According to HSE06+D3, As$_2$CdK$_4$ (R-3m) has a volume per atom of 36.0 Å³ per atom. Experimentally, As2CdK4 (R-3m) has a volume of 38.42 Å³/atom (diffraction).
At the PBEsol level, η-carbide-type Co$_3$Mo$_3$N shows a volume per atom of 11.4 Å³ per atom.
According to r²SCAN+rVV10, As$_2$CuK$_5$ (P6$_3$/mmc) has a volume per atom of 32.6 Å³ per atom. Experiment gives it a volume of 29.38 Å³/atom (diffraction).
At the r2SCAN level, Cu3In (Pmmn) shows a volume per atom of 13.8 Å³ per atom.
According to r2SCAN, CoFe$_4$Si (P4/mmm) has a volume per atom of 11.2 Å³ per atom.
According to r2SCAN, B$_{24}$CuRu$_{15}$ (P3m1) has a volume per atom of 9.3 Å³ per atom.
According to r²SCAN+rVV10, Cr (Im-3m) (no spin) has a volume per atom of 11.2 Å³ per atom. Experimentally, Cr (Im-3m) has a volume of 11.99 Å³/atom (diffraction).
According to r2SCAN, CoGa$_{35}$N$_{36}$ (P3m1) has a volume per atom of 11.4 Å³ per atom.
At the r²SCANh level, Cu$_3$NaO$_2$ (Ibam) shows a volume per atom of 12.7 Å³ per atom.
According to r2SCAN, MoO$_6$Sc$_2$ (P321) has a volume per atom of 11.6 Å³ per atom.
At the r²SCAN+rVV10 level, NbNi$_2$ScSn$_2$ (R3m) shows a volume per atom of 18.1 Å³ per atom.
At the r2SCAN level, Ce2Ni2Zn (Immm) shows a volume per atom of 18.6 Å³ per atom.
According to r²SCAN+D4, ZrTe5 (Cmcm) has a volume per atom of 34.4 Å³ per atom.
At the r²SCAN+rVV10 level, Ag$_4$InMg$_3$ (R-3m) shows a volume per atom of 18.1 Å³ per atom.
At the r2SCAN level, Co$_4$HoTb (F-43m) shows a volume per atom of 15.2 Å³ per atom.
According to r²SCANh, PtCd7Si8As4P12 (P1) has a volume per atom of 21.4 Å³ per atom.
At the r2SCAN level, As$_2$O$_{12}$SScTa (Cc) shows a volume per atom of 15.6 Å³ per atom.
At the HSE06+D3 level, GePtSe (Pca2$_1$) shows a volume per atom of 17.6 Å³ per atom. In the lab, it shows a volume of 18.24 Å³/atom (diffraction).
According to r²SCAN+rVV10, Hf2Ag (I4/mcm) has a volume per atom of 20.3 Å³ per atom.
According to r²SCAN+rVV10, CO$_2$Zr$_6$ (P-31m) has a volume per atom of 16.1 Å³ per atom.
According to r2SCAN, Pt$_5$Si$_2$ (P4/mmm) has a volume per atom of 14.9 Å³ per atom.
At the r2SCAN level, O$_{25}$P$_6$Sr$_{10}$ (P3) shows a volume per atom of 14.6 Å³ per atom.
According to r2SCAN, Al$_6$C$_3$N$_2$ (R-3m) has a volume per atom of 10.8 Å³ per atom. Measurements on it find a volume of 11.08 Å³/atom (diffraction).
At the r2SCAN level, Li3Sr2Ge5 (Ibam) shows a volume per atom of 20.7 Å³ per atom.